First-principles data

HgZnS2 (No. 186)
functional: r2SCAN+SOC
remark: doubtful: it includes the strain energy of another functional's geometry
ΔHf: -0.59 eV/atom

CuFeOSe (No. 156)
functional: PBE
remark: not the ground state
ΔHf: -0.40 eV/atom

Li2ReCl6, neutral vacant Li site (Va_Li) in a sheet, 36-atom cell
functional: PBE
out-of-plane distance between the outermost atoms: 2.741 Å
average nearest-neighbor outward relaxation at the defect site: 0.051 Å
maximum displacement of a host atom from its unrelaxed position: 0.062 Å

(001)-oriented zinc tin antimonide surface (No. 115), 4.7 Å film
functional: PBE+D3(BJ)
remark: doubtful: it includes the strain energy of another functional's geometry
specific surface energy: 0.44 J/m2

ferrite (iron), (001) face, 8.5 Å film
functional: RPBE
work function φ: 3.21 eV
experimental value: work function = 4.67 eV ((001) face)

MgZn2O3 (No. 4), neutral vacant O site (Va_O) (site 2 of 3), 24-atom cell, from the pure elements
functional: PBEsol
defect formation enthalpy ΔHf: 4.80 eV

Na2LiN3C3O3 (No. 8)
functional: r2SCAN
remark: doubtful: it includes the strain energy of another functional's geometry
mixing enthalpy with respect to R3m NaNCO and R3m LiNCO: 6.655 meV/atom

InGaSc2O6 (No. 146)
functional: PBE
atomic volume: 11.8 Å³ per atom

(010)-oriented Ag2CuSn surface (No. 11), 9.3 Å film
functional: PBE
density of electronic states g(E) within roughly 0.2 eV on either side of the Fermi level: 0.278 states/eV per atom

NbWMo2Ge4Si4 (No. 1)
functional: PBE
calculated bandgap: 0.00 eV

Sn4PbGeTe6 (C2/m)
functional: r2SCAN
Ge–neighbour distance averaged over the 6 closest atoms: 3.067 Å
Pb–neighbour distance averaged over the 6 closest atoms: 3.220 Å

Ga3P2As (Cm), (010) surface, 11.7 Å film
functional: PBEsol
ionization potential: 5.15 eV

(100)-oriented PdNiGe surface (No. 31), 7.8 Å film
functional: MACE-MPA-0 (machine-learned potential)
specific surface energy: 1.23 J/m2

3R-MoSSe (No. 160), ultrathin sheet, 2 layers
functional: r2SCAN+D3(BJ)
remark: doubtful
ionization potential: 4.59 eV

NiCu6 (C2/m)
functional: MACE-MPA-0 (machine-learned potential)
atomic volume: 11.9 Å³ per atom

Sc3Sb3Se2STe6, sheet
functional: r2SCAN
remark: doubtful
ionization potential: 4.28 eV